compound	space group	functional	atomic volume [A^3/atom]	observed
orthorhombic AgNbSiS4	#38	r2SCAN+rVV10	20	-
TiV3N4	P63/mmc	r2SCAN meta-GGA	9	-
trigonal thallous sulfide	#164	r2SCAN+rVV10	30	volume 28.71 Å³/atom (diffraction)
orthorhombic Bi2Cu2O5	#72	r2SCAN+rVV10	13	-
monoclinic carbon dioxide	#5	optB86b-vdW	10	CO2 (Pa-3): volume 14.82 Å³/atom (150 K, diffraction)
Ga2AlSbTe6	P1	r2SCAN+rVV10	32	-
rhombohedral Bi2SnS5	#166	r2SCAN+rVV10	25	-
hexagonal CsVF3	#186	r2SCAN+U	17	-